First-principles data

With revPBE, we obtain for B2 ScAl an average volume per atom of 19.7 A^3/atom.
When PbFeO(BO3) (Pnma) is measured, the volume is 12.43 Å³/atom (diffraction). Calculations on PbFeO(BO3) [Pnma, orthorhombic] with optB86b-vdW yield an average volume per atom of 12.2 A^3/atom.
In the lab, Y2SiO5 (C2/c) shows a volume of 13.32 Å³/atom (diffraction). Calculations on X2 phase Y2SiO5 with B3LYP yield an average volume per atom of 13.8 A^3/atom.
Experiment gives Pb4V2O4(Se2O5)(SeO3)4 (Fdd2) a volume of 15.07 Å³/atom (296 K, diffraction). Calculations on Pb4V2O4(Se2O5)(SeO3)4 [Fdd2, orthorhombic] with r2SCAN+rVV10 yield an average volume per atom of 14.7 A^3/atom.
In experiments on Ba2ZnV2O8 (P21/c), the volume is 15.12 Å³/atom (diffraction). Calculations on Ba2ZnV2O8 [P21/c] with vdW-DF3-opt2 yield an average volume per atom of 15.1 A^3/atom.
As measured, ErFeO3 (Pnma) has a volume of 11.15 Å³/atom (diffraction). With r2SCAN+U, we obtain for ErFeO3 [Pnma, orthorhombic] an average volume per atom of 11.1 A^3/atom.
With RPBE, we obtain for Heusler Ni2TiAl an average volume per atom of 13.2 A^3/atom.
In the lab, YB2 (P6/mmm) shows a volume of 12.12 Å³/atom (diffraction). Calculations on AlB2-type YB2 [P6/mmm] with DFT (r2SCAN) yield an average volume per atom of 12.2 A^3/atom.
Experiment gives CuAs2O4 (P42/mbc) a volume of 14.65 Å³/atom (diffraction). Calculations on CuAs2O4 [P42/mbc, tetragonal] with r2SCAN+D4 yield an average volume per atom of 14.5 A^3/atom.
When UB2 (P6/mmm) is measured, the volume is 11.28 Å³/atom (diffraction). With r2SCAN+rVV10, we obtain for UB2 [P6/mmm, hexagonal] an average volume per atom of 11.1 A^3/atom.
In experiments on BaBr2 (Pnma), the volume is 33.90 Å³/atom (diffraction). Calculations on orthorhombic BaBr2 with r2SCAN-L yield an average volume per atom of 34.2 A^3/atom.
Measurements on Sb2O5 (C2/c) find a volume of 11.37 Å³/atom (diffraction). Calculations on Sb2O5 [C2/c] with DFT-PBEsol yield an average volume per atom of 11.6 A^3/atom.
When MoBr3 (Pmmn) is measured, the volume is 28.53 Å³/atom (diffraction). With revPBE, we obtain for MoBr3 [Pmmn, orthorhombic] (remark: it relaxed far from the starting structure) an average volume per atom of 52.9 A^3/atom.
Experiment gives KOH (P21/c) a volume of 14.04 Å³/atom (diffraction). With r2SCAN+rVV10, we obtain for KOH [P21/c, monoclinic] an average volume per atom of 13.2 A^3/atom.
Measurements on Ag2GeS3 (Cmc21) find a volume of 22.06 Å³/atom (diffraction). Calculations on Ag2GeS3 [Cmc21, orthorhombic] with vdW-DF-cx yield an average volume per atom of 21.8 A^3/atom.
Calculations on 1T-FeI2 with optB86b-vdW yield an average volume per atom of 30.1 A^3/atom.
In experiments on MnAs (Pnma), the volume is 16.73 Å³/atom (diffraction). Calculations on NiAs-type MnAs with revTPSS yield an average volume per atom of 15.4 A^3/atom.
In experiments on Cr2(SO4)3 (R-3), the volume is 12.30 Å³/atom (diffraction). Calculations on Cr2(SO4)3 [R-3, rhombohedral] with r2SCAN+rVV10 yield an average volume per atom of 12.2 A^3/atom.
In experiments on KSb (P21/c), the volume is 37.95 Å³/atom (diffraction). Calculations on KSb [P21/c, monoclinic] with DFT (r2SCAN) yield an average volume per atom of 38.7 A^3/atom.
Measurements on HfN (Fm-3m) find a volume of 11.53 Å³/atom (diffraction). With MACE-MPA-0 (a learned potential that was trained on PBE), at its own relaxed structure and not DFT's, we obtain for rock-salt HfN [Fm-3m] an average volume per atom of 11.7 A^3/atom.
Experimentally, Yb2CdS4 (Fd-3m) has a volume of 24.24 Å³/atom (diffraction). Calculations on Yb2CdS4 [Fd-3m, cubic] with PBE+D3 yield an average volume per atom of 24.1 A^3/atom.
In experiments on HoCoO3 (Pnma), the volume is 10.27 Å³/atom (diffraction). Calculations on perovskite HoCoO3 with optB86b-vdW yield an average volume per atom of 10.2 A^3/atom.
In experiments on Ca2MgSi2O7 (P-421m), the volume is 12.81 Å³/atom (297 K, diffraction). Calculations on åkermanite (Ca2MgSi2O7) with vdW-DF2 yield an average volume per atom of 13.4 A^3/atom.
Measurements on VOCl (Pmmn) find a volume of 16.44 Å³/atom (diffraction). With revPBE, we obtain for VOCl [Pmmn] (remark: it relaxed far from the starting structure) an average volume per atom of 21.8 A^3/atom.